Calculations on the scandium sodium sulfide ScNaS2 (space group R-3m, no. 166) (at the lattice parameters of ScCuS2) with r2SCAN+D3(BJ) yield a computed direct gap Eg,dir of 2.843 eV.

With TASK, we obtain for the francium sodium iodide FrNa3I4 (space group Cmmm, no. 65) a computed direct gap Eg,dir of 6.137 eV.

With HSE06 hybrid DFT, we obtain for the zinc molybdenum nitride ZnMoN2 (space group P6_3mc, no. 186) (remark: doubtful) a computed direct gap Eg,dir of 2.034 eV.

Calculations on AlBP2 (space group R3m, no. 160) (under +1.2% shear between [1-100] and [0001]) with B3LYP yield a computed direct gap Eg,dir of 2.870 eV.

Calculations on Ca3Ga2O6 (space group I4/mmm) (at 6 GPa) with GW (G0W0@r2SCAN) yield a computed direct gap Eg,dir of 4.772 eV.

With r2SCAN meta-GGA, we obtain for KNaMg2Si4O10F2 (space group C2/m) (-3% uniaxial strain along [100]) a computed direct gap Eg,dir of 6.152 eV.

Calculations on BaHfF6 (space group R-3m) with DFT-LDA yield a computed direct gap Eg,dir of 6.916 eV.

With HSE06 hybrid DFT, we obtain for Mg5S4Se (space group I4/mmm) a computed direct gap Eg,dir of 3.674 eV and a mh* (harmonic average over directions) of 0.472 m_e.

With DD-r2SCANH, we obtain for the magnesium cadmium zinc telluride Mg2Cd3ZnTe6 (space group P-4m2, no. 115) a computed direct gap Eg,dir of 2.533 eV.

With TASK, we obtain for BaSrPCl (space group R3m, no. 160) a computed direct gap Eg,dir of 2.563 eV.

Calculations on the rubidium scandium sulfide RbScS2 (space group P6_3/mmc, no. 194) with DFT-LDA yield a computed direct gap Eg,dir of 2.395 eV.

Calculations on ilmenite-type ZnSiO3 (space group R-3) with r2SCANh yield a computed direct gap Eg,dir of 5.901 eV.

With LDA (VWN), we obtain for the hafnium titanium tin carbide Hf2TiSnC4 (space group P3m1, no. 156) a computed direct gap Eg,dir of 1.014 eV.

Calculations on the sodium aluminum selenide NaAlSe2 (space group C2, no. 5) (uniaxial [010] strain of -2.4%) with RS-DDH yield a computed direct gap Eg,dir of 5.076 eV.

With HSE12s, we obtain for the titanium nickel germanide TiNiGe (space group Pnma, no. 62) (uniaxial [010] strain of +1%) (remark: doubtful: the gap is so narrow that the bands may be crossed or inverted) a computed direct gap Eg,dir of 0.361 eV.

With r2SCANh, we obtain for the cadmium silver aluminum telluride Cd2AgAlTe4 (space group I-42m, no. 121) a computed direct gap Eg,dir of 1.873 eV.

With HSE12s, we obtain for GeSi5 (space group I-4m2) a computed direct gap Eg,dir of 1.161 eV.

With DSH, we obtain for the rubidium silver tin chloride RbAgSnCl6 (space group P312, no. 149) a computed direct gap Eg,dir of 5.926 eV.

With HSE06 hybrid DFT, we obtain for HgCdC4N4S4 (space group I-4, no. 82) (uniaxial [100] strain of +1.5%) a computed direct gap Eg,dir of 3.712 eV. In experiments on unstrained HgCdC4N4S4 (I-4), the band gap is 3.27 eV.

Calculations on the magnesium zinc sulfide MgZnS2 (space group P-4m2, no. 115) (-1% (001) biaxial strain) with HSE06 hybrid DFT yield a computed direct gap Eg,dir of 3.729 eV.

Calculations on the gallium aluminum nitride Ga2Al3N5 (space group R3m, no. 160) (-2.4% (0001) biaxial strain) with r2SCAN meta-GGA yield a computed direct gap Eg,dir of 3.502 eV. In the lab, Ga2Al3N5 (alloy, P63mc) shows a band gap of 5.0 eV (film, 10 K, band-edge photoluminescence peak).

With DD-r2SCANH, we obtain for Bi2Sb2SSeTe4 (space group Cm, no. 8) (uniaxial [001] strain of +1%) a computed direct gap Eg,dir of 0.701 eV.

With HSE06 hybrid DFT, we obtain for MgBeGe2As4 (space group I-4, no. 82) a computed direct gap Eg,dir of 1.524 eV and a mh* (harmonic average over directions) of 0.204 m_e.

Calculations on BaSiP2O8 (space group C2/m, no. 12) (external pressure of 3 GPa) with HSE06 hybrid DFT yield a computed direct gap Eg,dir of 7.657 eV.